DFT results

According to DFT (PBEsol), a free-standing 2D crystal of Zr2Sn2S4TeSe3 has a formation energy of -0.81 eV/atom. According to DFT-LDA, a sheet of CuSnO2 (P4mm) (1 layer) (remark: doubtful: it includes the strain energy of another functional's geometry) has a formation energy of -1.03 eV/atom. At the MACE-MPA-0 (machine-learned potential) level, HfSiO4 (Cmmm) shows a formation energy of -3.10 eV/atom. As measured, HfSiO4 (hafnon (zircon structure), I41/amd) has a formation enthalpy of -2050.6 kJ/mol (298 K, drop solution calorimetry). At the DFT (PBEsol) level, SrSnO3 (Imma) (remark: doubtful: it includes the strain energy of another functional's geometry) shows a formation energy of -2.29 eV/atom. At the MACE-MPA-0 (machine-learned potential) level, Mg3ZnO4 (Pm-3m) shows a formation energy of -2.49 eV/atom. According to DFT (PBE), NbMo (Pm-3m) has a formation energy of -0.13 eV/atom. At the rev-vdW-DF2 level, Hf2SSeTe2 (Pm) (remark: doubtful: it includes the strain energy of another functional's geometry) shows a formation energy of -1.19 eV/atom. According to WC, Pb3Sn2Se2Te3 (Imm2) (remark: doubtful: it includes the strain energy of another functional's geometry) has a formation energy of -0.39 eV/atom. At the PET-OMat-S (machine-learned potential) level, NiPdMn2 (I4/mmm) (remark: not the ground state) shows a formation energy of -0.09 eV/atom. At the SevenNet-0 (machine-learned potential) level, TiGeO4 (Cmmm) shows a formation energy of -2.36 eV/atom. According to DFT (PBE), YCd4SbS3O (Pmmm) has a formation energy of -0.73 eV/atom. According to PBE+D3(BJ), Ti2ZrSe4Te2 (C2/m) has a formation energy of -1.04 eV/atom. According to DFT-LDA, Mo4SSeTe6 (Pm) (remark: doubtful: it includes the strain energy of another functional's geometry) has a formation energy of -0.31 eV/atom. According to LAK, WMoN2 (P63/mmc) (remark: doubtful: it includes the strain energy of another functional's geometry) has a formation energy of -0.35 eV/atom. According to DFT (PBE), Ti2CoNiSi2 (P21/m) has a formation energy of -0.83 eV/atom. At the MS2 level, Al5PAs4 (R3m) (remark: doubtful: it includes the strain energy of another functional's geometry) shows a formation energy of -0.62 eV/atom. According to DFT (PBEsol), Sn2GeSi (Cm) has a formation energy of 0.15 eV/atom. According to DFT (PBEsol), AuPb2Sn2 (Aea2) has a formation energy of -0.05 eV/atom. According to DFT (PBEsol), Mg2CdZn3O6 (Pmmm) has a formation energy of -1.77 eV/atom. According to MACE-MPA-0 (machine-learned potential), HfTe2 (P-3m1) (remark: doubtful: it includes the strain energy of another functional's geometry) has a formation energy of -0.83 eV/atom. At the r2SCAN meta-GGA level, NaLiTaNbO6 (R3) shows a formation energy of -2.83 eV/atom. According to vdW-DF-cx, BiSbBr6 (C2) has a formation energy of -0.95 eV/atom. At the MACE-MPA-0 (machine-learned potential) level, Ge4Te3S (R3m) shows a formation energy of -0.14 eV/atom. At the DFT (PBE) level, 2H-TaS2 (remark: doubtful: it includes the strain energy of another functional's geometry) shows a formation energy of -1.09 eV/atom. In experiments on it, the formation enthalpy is -354 kJ/mol (powder, Kubaschewski's thermochemical tables).